First-principles data

DFT (r2SCAN) run on lithium tin nitride (LiSn2N3) [Cmc21] finished: atomic volume = 14.1 Å3/atom
DFT (r2SCAN) run on ThCr4Ac3La8N20 [P4] finished: atomic volume = 15.0 Å3/atom
DFT (r2SCAN) run on strontium yttrium copper oxide (Sr2YCu3O6) [P4/mmm] finished: atomic volume = 13.7 Å3/atom
r2SCAN+rVV10 run on silver tin chloride (Ag2SnCl4) [I4/mmm] finished: atomic volume = 24.4 Å3/atom
DFT (r2SCAN) run on HfTa5N10 [Amm2] finished: atomic volume = 13.0 Å3/atom
DFT (r2SCAN) run on Cd2AgMgCa2As4 [C2/m] finished: atomic volume = 23.5 Å3/atom
r2SCANh run on Mg11Ni24VO36 [Cmmm] finished: atomic volume = 9.1 Å3/atom
r2SCANh run on Ti12Zr3PdPb16O48 [P4mm] finished: atomic volume = 13.0 Å3/atom
DFT (r2SCAN) run on intermetallic TiWReAu [P4/nmm] finished: atomic volume = 15.8 Å3/atom
HSE06+D3 run on lead fluoride (PbF3) [P2/c] finished: atomic volume = 14.0 Å3/atom
hybrid DFT (HSE06) run on barium aluminum oxide (Ba3Al4O9) [P6322] finished: atomic volume = 16.6 Å3/atom
r2SCAN+rVV10 run on chalcopyrite CuAlS2 [I-42d] finished: atomic volume = 18.1 Å3/atom; vs observed: volume 18.57 Å³/atom (diffraction)